DFT results

1. Hg3Zn3Se4Te2 (P3m1), -4.5% [0001] uniaxial strain: GGA-PBEsol E_strain 12.39 meV per atom, uniaxial stress (tension positive) -3.024 GPa
2. PbSe3 (P21/m): HSE calculated Eg 0.49 eV
3. InB7P6As2 (P3m1), (0001) in-plane biaxial strain of +1.6%, no out-of-plane cell relaxation: PBEsol+D3(BJ) mean density of states in a window of roughly ±0.4 eV centred on EF 0.120 states/eV per atom
4. KRuF6 (R-3): vdW-DF-cx total magnetic moment per atom 0.38 Bohr magnetons per atom
5. CdZnTe2 (Pm): GGA-PBEsol average volume per atom 30.9 Å³ per atom
6. HfGeN2O (Cc), -1.5% biaxial strain in the (001) plane, other dimensions held: HSE calculated Eg 4.94 eV
7. Ca2RuO4 (Cmce), at 12 GPa: r²SCAN average volume per atom 11.7 Å³ per atom; vs experiment: Ca2RuO4 (Pbca) at ambient pressure: volume = 12.69 Å³/atom (diffraction)
8. FeC4O4 (Ibam): rev-vdW-DF2 average volume per atom 14.0 Å³ per atom
9. C4H5N3O2 (P1), under an applied pressure of 6 GPa: rVV10 average volume per atom 7.7 Å³ per atom; vs experiment: C4H5N3O2 (P1) at ambient pressure: volume = 9.69 Å³/atom (105 K, diffraction)
10. Ti3InO (Cmcm), under an applied pressure of 6 GPa: r²SCAN maximum first-shell bond length around oxygen 2.187 Å, volume strain εV -3.862 %
11. ScCoF6 (R-3), at the lattice parameters of TlCoF6: r²SCAN (remark: doubtful: the average over energy may be far from the value at the Fermi level itself, and can even change the other way) mean density of states in a window of roughly ±0.2 eV centred on EF 0.658 states/eV per atom
12. B1 rubidium fluoride, -1% [001] uniaxial strain: PET-OMAD-S+D3(BJ) (machine-learned potential) average volume per atom 21.0 Å³ per atom; vs experiment: unstrained RbF (Fm-3m): volume = 22.43 Å³/atom (diffraction)
13. Ca6Cd2N (Fm-3m): HSE E_form -0.41 eV atom⁻¹
14. MnCo5Ga4 (P4/mmm): HSEsol calculated Eg 0.00 eV
15. ScGe2BiTe5 (P3m1), (0001) in-plane biaxial strain of -3%, no out-of-plane cell relaxation: r2SCAN+rVV10 reciprocal of the direction-averaged inverse hole effective mass 0.120 m_0, E_strain 19.51 meV per atom, avg. in-plane stress (+ = tension) -3.659 GPa
16. Y4Sb3S (Pmm2): r²SCAN D_calc 5.450 g/cc, mean NN distance 3.030 Å, a 4.262 Å, b 7.292 Å, c-axis lattice parameter 7.382 Å, mean S-site bond distance (CN = 6) 3.011 Å